LDA gives Pt2AuCu5 in I4/mmm an electronic DOS in a window of about ±0.2 eV centered on the Fermi energy of 0.363 states/eV per atom.
B3LYP predicts that ordered In0.5Al0.5As0.5Sb0.5 in Pmm2 (remark: without LO-TO splitting) has a highest optical phonon frequency at Γ of 335 1/cm.
LDA predicts that FeSi-type MnSi (+1.5% biaxial strain in the (001) plane) has a magnetic moment of 0.81 μB per atom. As measured, unstrained MnSi (cubic B20, P213) has a saturation moment per atom of 0.2 μB (single crystal, SQUID magnetometry).
TM gives ordered YSc0.5In0.5N2 in Cmmm (+2.4% biaxial strain in the (001) plane, other dimensions held) a strain energy Es of 18.50 meV atom⁻¹ and a mean in-plane stress (negative in compression) of 9.245 GPa.